Computed values

Ge3Si3N8 in Cc, +1% biaxial strain in the (100) plane by r2SCAN+D3(BJ)-ATM => electron effective mass m* 0.36 m_e
MgZn3O4 in P-4m2, +4.5% uniaxial strain along [110], other dimensions held by rigid-ion Morse (force field) => lowest optical-branch frequency at the BZ center (negative for an imaginary mode) 115.0 cm-1
SnSiO4 in Cmmm, +3.6% shear strain between [100] and [001] by rigid-ion Morse (force field) (remark: without LO-TO splitting) => highest optical phonon frequency at Γ 943 cm-1
KLiTa2O6 in R3 by PBE => computed minimum direct energy gap 2.754 eV
VHfTaC3 in P-3m1, +0.8% uniaxial strain along [0001] by PBE => a 3.149 Å, lattice parameter c 15.37 Å, density 11.23 g/cm^3, average nearest-neighbor distance 2.200 Å, minimum distance from Hf to its nearest neighbors 2.265 Å, longest Hf–X distance (X = first-shell neighbor) 2.315 Å
litharge-type SnO, +1% biaxial strain in the (001) plane by rVV10 => out-of-plane strain normal to (001) -0.970 %
Zn3GeO4 in R3m by rev-vdW-DF2 (remark: doubtful: the gap is so narrow that the bands may be inverted) => electron effective mass m* 0.16 m_e
SnSi6Ge7 in R3 by GFN1-xTB (tight binding) (remark: without LO-TO splitting) => highest optical phonon frequency at Γ 340 cm-1
InBAl2N4 in Cm by vdW-DF2 => formation energy from the elements -0.92 eV per atom
ZnSiAsSb in R3m, +1% biaxial strain in the (0001) plane, other dimensions held by SevenNet-l3i5 (machine-learned potential) => E(ε) − E(0) 1.563 meV/atom, average in-plane stress (σxx + σyy)/2 (tensile > 0) 0.974 GPa
CSi3 in P3m1 by LDA => average DOS within approximately ±0.2 eV of the Fermi level 0.233 states/eV per atom, average electron speed at the Fermi level 5.665 10⁵ m/s
WMnCo2P2 in Pmn2_1, +2% biaxial strain in the (100) plane by PBEsol => longest Co–X distance (X = first-shell neighbor) 2.297 Å, out-of-plane strain normal to (100) -2.286 %
ZrNbO4 in Pmmn by LDA => volume per atom 10.4 A^3/atom
Nb2O5 in I4/mmm by GW (G0W0@PBEsol) => computed bandgap energy 2.29 eV; vs lab value: Nb2O5 (phase not stated): band gap 3.4 eV (n-type)
W2S3Se, freestanding sheet, +1% uniaxial strain in its plane, at right angles to a shortest lattice vector by PBEsol (remark: doubtful) => IP 5.39 eV
WMo3Se6Te2 in P3m1, -1% uniaxial strain along [1-100] by rev-vdW-DF2 => computed minimum direct energy gap 1.076 eV
Hf2CrN3 in C2/m, C2/m order by MACE-MPA-0 (machine-learned potential) => bulk modulus B 207 GPa
YLuO3 in R-3c by vdW-DF2 => electron effective mass m* 0.51 m_e
Ta3WC4 in C2/m, C2/m order with 46% unlike pairs by r2SCAN => average DOS within approximately ±0.4 eV of the Fermi level 0.271 states/eV per atom
In3Sb in Pmm2, -3.6% biaxial strain in the (100) plane by PBE => average in-plane stress (σxx + σyy)/2 (tensile > 0) -2.771 GPa
Li6S2ClI in P4/mmm by PBE+D3(BJ) => volume per atom 19.1 A^3/atom
HfZr3Se8 in P-3m1, +0.8% biaxial strain in the (0001) plane by PET-OMat-S+D3(BJ) (machine-learned potential) => lowest optical-branch frequency at the BZ center (negative for an imaginary mode) 64.17 cm-1
TiSiS2 in Pmm2 by PBE+D3(BJ) => N(EF) 0.181 states/eV per atom, average electron speed at the Fermi level 4.404 10⁵ m/s
CoAgAl in P3m1 by EAM (force field) => volume per atom 14.9 A^3/atom
MgZnO2 in P-4m2, -0.75% biaxial strain in the (001) plane by PBE => a 3.260 Å, lattice parameter c 4.602 Å, density 4.133 g/cm^3, average nearest-neighbor distance 1.988 Å, minimum distance from Mg to its nearest neighbors 1.981 Å, longest Mg–X distance (X = first-shell neighbor) 1.981 Å
delafossite CuTaN2 in R-3m, +0.8% biaxial strain in the (10-10) plane by PET-OMAD-S (machine-learned potential) => volume per atom 12.3 A^3/atom; vs lab value: unstrained CuTaN2 (R-3m): volume 12.38 Å³/atom (293 K, diffraction)
PtAgCu3 in Cm, +2.25% shear strain between [010] and [001] by EAM (force field) => E(ε) − E(0) 0.659 meV/atom, shearing stress 0.703 GPa
GaN in P-6m2 by rev-vdW-DF2 => density 5.082 g/cm^3, average nearest-neighbor distance 1.856 Å, a 3.215 Å, lattice parameter c 6.111 Å, average Ga-site bond length (3 nearest neighbors) 1.856 Å; vs lab value: GaN (zincblende, wurtzite): density 6.1 g/cm³ (300 K)
AsP3 in Cm by rVV10 => lowest optical-branch frequency at the BZ center (negative for an imaginary mode) 108.3 cm-1
Si2N2O in Cmc2_1, +2% uniaxial strain along [010] by PBE => static k value 6.3; vs lab value: unstrained Si2N2O (orthorhombic, Cmc21): static permittivity 6.1 (ceramic, sintered with Li2O additive)
SnWTe4 in P-6m2, +3% biaxial strain in the (0001) plane by LDA => average DOS within approximately ±0.2 eV of the Fermi level 0.400 states/eV per atom
RuFeNiAl in F-43m by LDA => average DOS within approximately ±0.2 eV of the Fermi level 0.951 states/eV per atom, average electron speed at the Fermi level 2.177 10⁵ m/s, spin polarization near EF -58.91 %, max. atomic spin moment ms 2.815 Bohr magnetons